DFT results

| crystal | space group | functional | result | experimental value |
|---|---|---|---|---|
| Ca1 Cs1 H3 O3 | R3c, rhombohedral | r2SCAN+rVV10 | theoretical band gap 5.11 eV | - |
| Be2 K1 Na1 P2 | P2_1/m, monoclinic | DFT (r2SCAN) | net moment 0.00 μB per atom | - |
| La1 O6 Ra2 Ta1 | I4/m, tetragonal | r2SCANh | energy of formation -3.33 eV per atom | - |
| Cd3BeS4 | Pmn21 | hybrid DFT (HSE06) | theoretical band gap 2.79 eV | - |
| K2MoS3 | P321 | DFT (r2SCAN) | density 2.74 g/cm³; energy above competing phases 76 meV/atom; cohesive energy 3.79 eV/atom | - |
| hexagonal LiBH4 | P63mc | hybrid DFT (HSE06) | theoretical band gap 8.13 eV | - |
| chalcopyrite-type LiPN2 | - | HSEsol | volume 9.1 Å³ per atom | volume 9.31 Å³/atom (diffraction) |
| TiP2S6 | R3 | DFT (r2SCAN) | theoretical band gap 1.53 eV | - |